First-principles data

[r²SCAN] C8KO8Y (space group P4/mcc, tetragonal): magnetization M = 0.00 Bohr magnetons per atom
[r²SCAN] Bi2O10Se3 (space group C2/c, monoclinic), (100) slab: surface energy γ = 0.38 J/m^2
[HSE] titanium tin oxide Ti2SnO6 (space group P4_2/mnm, tetragonal): calculated energy band gap = 3.27 eV
[r²SCAN] ErCoIn5 intermetallic (space group P4/mmm, tetragonal): shear modulus G = 41 GPa, modulus of elasticity in tension = 104 GPa
[r²SCAN+U] calcium tantalum molybdenum oxide Ca2TaMoO6 (space group P2_1/m, monoclinic): bulk modulus K = 172 GPa
[DD-RSH-CAM with spin-orbit coupling] chalcopyrite cadmium silicon arsenide: calculated energy band gap = 1.55 eV; vs experiment: band gap 1.55 eV (chalcopyrite, at Γ)
[r²SCAN] Fe4AlSn intermetallic (space group F-43m, cubic): formation energy from the elements = 0.06 eV atom⁻¹
[r²SCAN] FeTiTe (space group F-43m): crystallographic density Dx = 7.70 g cm⁻³, decomposition energy (negative if stable) = 150 meV per atom, E_coh per atom = 4.28 eV atom⁻¹
[diffusion Monte Carlo on cohesion (with LDA's fixed nodes)] BaFNaTe (space group P4/nmm, tetragonal): DMC atomization energy per atom = 4.12 eV atom⁻¹
[r²SCAN+rVV10] HfSbTe (space group Immm): bulk modulus K = 86 GPa
[r²SCAN] AlCOSc (space group P6_3mc, hexagonal): mean atomic volume = 11.6 Å3/atom; vs experiment: AlCOSc (R-3m): volume 11.55 Å³/atom (293 K, diffraction)
[r²SCAN] orthorhombic cerium(III) vanadium(III) oxide, (001) slab: surface energy γ = 1.40 J/m^2
[r²SCAN+rVV10] lanthanum aluminum telluride La2AlTe (space group Cmcm, orthorhombic): formation energy from the elements = -1.12 eV atom⁻¹
[AFQMC on cohesion (against r²SCAN+rVV10)] RaBrCl (space group Pnma): cohesive energy correction ΔE_coh from AFQMC = -0.07 eV atom⁻¹
[r²SCAN] PdAu3 intermetallic (space group I4/mmm, tetragonal), (112) slab: E_vac − EF = 5.20 eV
[r²SCAN] rutile TiO2 (space group P42/mnm): crystallographic density Dx = 4.25 g cm⁻³, E_coh per atom = 6.77 eV atom⁻¹; vs experiment: density 4.24 g/cm³ (rutile), cohesive energy 6.6 eV per atom (rutile)
[r²SCAN+U] beta′-gadolinium molybdate: shear modulus G = 29 GPa, modulus of elasticity in tension = 71 GPa
[r²SCAN] hexagonal GaMnPt, (10-13) slab: surface energy γ = 1.33 J/m^2
[r²SCAN] RbBaSiO3(OH) (space group P21): magnetization M = 0.00 Bohr magnetons per atom
[r²SCAN] strontium metaniobate (space group C2/c, monoclinic), (001) slab: ionisation energy = 7.10 eV
[r²SCAN] PuGa4 intermetallic (space group Imma, orthorhombic): mean atomic volume = 18.9 Å3/atom
[r²SCAN+DMFT at 600 K with a fixed double counting, paramagnetic] manganese iron boride Mn2FeB2 (space group Cmmm, orthorhombic), double counting: fixed, bands: r2scan, kelvin: 600: DMFT gap in the paramagnetic phase = 0.0 eV, long-lived local magnetic moment (DMFT) = 1.81 μ_B, largest equal-time local moment along one axis in DMFT = 2.33 μ_B
[r²SCAN] iron aluminum germanide Fe6Al5Ge (space group P2/m, monoclinic): magnetization M = 0.00 Bohr magnetons per atom
[derived from r²SCAN and from the RPA on the volume (on r²SCAN's orbitals)] lithium silver oxide LiAg3O2 (space group Ibam, orthorhombic): contraction due to the RPA correction = -0.5 %